CeRh3 (Pm-3m): calculated and measured properties

Band gap
- calculated, PBE: 0.00 eV
- calculated, r2SCAN: 0.00 eV
- lab: 0 eV (a metal, no gap)

Volume
- calculated, revPBE+D3: 15.91 Å³/atom
- calculated, r2SCAN: 16.38 Å³/atom
- calculated, HSEsol: 15.67 Å³/atom
- calculated, MACE-MPA-0 (a learned potential that was trained on PBE), at its own relaxed structure and not DFT's: 16.91 Å³/atom
- calculated, MS2: 16.03 Å³/atom
- calculated, vdW-DF-cx: 16.11 Å³/atom
- calculated, vdW-DF2: 18.58 Å³/atom
- calculated, r²SCAN-L: 16.79 Å³/atom
- calculated, PBEsol: 15.98 Å³/atom
- calculated, SCAN: 16.19 Å³/atom
- calculated, HSE06: 16.07 Å³/atom
- calculated, PET-OMat (a learned potential that was trained on PBE), at its own relaxed structure and not DFT's: 16.72 Å³/atom
- calculated, LDA: 15.63 Å³/atom
- calculated, PBE0: 16.09 Å³/atom
- lab: 16.28 Å³/atom (diffraction)

Lattice constant a
- calculated, PBE+D3: 4.013 Å
- calculated, optB86b-vdW: 4.031 Å
- calculated, revPBE+D3: 3.992 Å
- calculated, LDA: 3.969 Å
- calculated, revPBE: 4.08 Å
- calculated, rVV10: 4.108 Å
- calculated, PBE0: 4.008 Å
- calculated, r²SCANh: 4.016 Å
- calculated, BLYP: 4.146 Å
- calculated, HSE06: 4.006 Å
- calculated, rev-vdW-DF2: 4.035 Å
- calculated, HSEsol: 3.972 Å
- calculated, r²SCAN+D3: 4.011 Å
- calculated, PBE: 4.06 Å
- lab: 4.012 Å (Cu3Au type)
- lab: 4.023 Å (Cu3Au type)
- lab: 4.023 Å (diffraction)